Calculated properties

rutile (titania) by r2SCAN → theoretical Eg 2.2 eV [observed: band gap = 3.0 eV (rutile, bulk)]
Ag2CO3 in P21/m by HSE06@PBE → theoretical Eg 1.8 eV [observed: band gap = 2.5 eV (monoclinic)]
ThCr2Si2-type BaPd2As2 in I4/mmm, +1.2% biaxial strain in the (001) plane by PBEsol → theoretical Eg 0.0 eV [observed: unstrained BaPd2As2 (I4/mmm): band gap = 0 eV (a metal, no gap)]
BiSbSe₃ in R3m, No. 160 by PET-OMat-S+D3(BJ) (machine-learned potential) → E_f -0.3 eV per atom
AlGaP₂ in P-4m2, No. 115 by r²SCAN+D3(BJ) → Hill-averaged shear modulus GH 53.76 GPa, Hill-averaged Young's modulus 135.2 GPa, single-crystal elastic constant C11 175.1 GPa, single-crystal elastic constant C12 35.98 GPa, single-crystal elastic constant C13 68.31 GPa
LaZn2 in P6/mmm, +2.25% shear strain between [1-100] and [0001] by WC → electronic density of states near the Fermi level (within about 0.2 eV) 0.823 states/eV per atom, mean magnitude of the group velocity on the Fermi surface 4.026 10⁵ m/s
Pb₂Ni₃S₂ in R-3m, No. 166, -1% biaxial strain in the (0001) plane by vdW-DF2 → volume per atom 20 Å³ per atom [observed: unstrained Pb2Ni3S2 (R-3m): volume = 17.51 Å³/atom (diffraction)]
WCoBa₂O₆ in Fm-3m, No. 225, +0.75% biaxial strain in the (001) plane by PET-OMat-S (machine-learned potential) → strain energy Es 0.489 meV per atom, average in-plane normal stress (+ tensile, − compressive) 0.868 GPa
hexagonal gadolinium(III) oxide in P-3m1, No. 164, +2% biaxial strain in the (0001) plane by r2SCAN → conduction-band effective mass 0.78 mₑ
CoMnS₂ in R-3m, No. 166, +1% uniaxial strain along [0001] by PBEsol → electronic density of states near the Fermi level (within about 0.2 eV) 0.722 states/eV per atom, mean magnitude of the group velocity on the Fermi surface 3.111 10⁵ m/s, spin polarisation in the vicinity of the Fermi level -47.46 %, largest single-site spin moment (m_max) 3.772 μ_B, strain energy Es 0.399 meV per atom, σ_uniaxial (tensile > 0) 1.050 GPa
BaSrF4 in Fd-3m by SevenNet-0+D3(BJ) (machine-learned potential) → volume per atom 19 Å³ per atom
Al₂GaP₃ in P3m1, No. 156, -0.8% biaxial strain in the (0001) plane by LDA → volume per atom 20 Å³ per atom
InS, sheet by HSE06 → conduction band minimum below the vacuum level 4.1 eV
SnMgO₂ in Pm, No. 6 by rev-vdW-DF2 → conduction-band effective mass 0.42 mₑ
CoPtFe₂ in I4/mmm, No. 139 by EAM (force field) → bulk modulus B0 176 GPa
TiMg₄N₄ in P-43m, No. 215 by PBEsol → conduction-band effective mass 2.60 mₑ
Co₁₁Ho₃C₄ in P6/mmm, No. 191 by PBE → unit cell dimension a 4.999 angstrom, lattice parameter c 9.511 angstrom
trirutile-type magnesium ditantalate, +1.2% uniaxial strain along [001] by PBEsol → hole effective mass mh* harmonically averaged over directions 1.907 mₑ, strain energy Es 1.548 meV per atom, σ_uniaxial (tensile > 0) 3.794 GPa
Mn2Ni4TlGa in R-3m by MACE-MPA-0 (machine-learned potential) → frequency of the lowest Γ-point optical mode (negative values denote imaginary frequencies) 83.53 cm⁻¹
Tl-2201 (Tl2201) in I4/mmm, No. 139, +0.75% biaxial strain in the (100) plane by MACE-MPA-0 (machine-learned potential) → volume per atom 17 Å³ per atom [observed: unstrained Tl2Ba2CuO6 (Cmce): volume = 15.87 Å³/atom (diffraction)]
Sn₂Cu₃Ni₃ in Pm, No. 6 by PET-OMat-S (machine-learned potential) → Hill-averaged shear modulus GH 43.81 GPa, Hill-averaged Young's modulus 118.8 GPa, Voigt-Reuss-Hill Poisson ratio ν_VRH 0.356, longitudinal wave velocity of the polycrystalline aggregate 4.599 km/s, aggregate shear-wave velocity VS 2.177 km/s, Debye temperature (elastic) 305.8 K
In₃TlMn₂O₈ in R3m, No. 160 by PBE+U → largest single-site spin moment (m_max) 4.600 μ_B
zinc-blende GaSb in F-43m, on the lattice of GaBi by PBE → longitudinal wave velocity of the polycrystalline aggregate 3.505 km/s, aggregate shear-wave velocity VS 2.276 km/s, Debye temperature (elastic) 230.7 K [observed: unstrained GaSb (F-43m): longitudinal speed of sound = 4.26 km/s (298 K), transverse speed of sound = 2.52 km/s, Debye temperature = 265 K]
SnNiAg₂ in Pm, No. 6 by MACE-MPA-0 (machine-learned potential) → volume per atom 17 Å³ per atom
TlInNP in R3m, at 3 GPa by PBE (remark: doubtful) → mean magnitude of the group velocity on the Fermi surface 3.972 10⁵ m/s
GeZrO₄ in P2₁/m, No. 11, +1% uniaxial strain along [010] by rigid-ion Morse (force field) (remark: doubtful: it relaxed to a cell whose proportions differ from the given one's by over 8%) → strain energy Es 0.858 meV per atom, σ_uniaxial (tensile > 0) 2.378 GPa
Al₂PAs in R3m, No. 160 by LDA → aggregate shear-wave velocity VS 3.752 km/s, Debye temperature (elastic) 449.4 K
Y2CoMnO6 in P-6m2 by r2SCAN → largest single-site spin moment (m_max) 3.684 μ_B
MnPtNi2 in Pmm2 by SevenNet-0 (machine-learned potential) → E_f -0.2 eV per atom
CoReGe₂ in P2₁, No. 4, on the lattice of ReCoSi2 by TPSS → theoretical Eg 0.0 eV
Au₈S in F-43m, No. 216 by PBEsol → electronic density of states near the Fermi level (within about 0.2 eV) 0.139 states/eV per atom
SnAu₂Ag in Pmm2, No. 25 by r2SCAN (remark: doubtful: the k-mesh, or the interpolation on it, may be too coarse) → unit-cell edge length b 5.895 angstrom, shortest center-to-vertex distance in the Ag coordination polyhedron 2.926 angstrom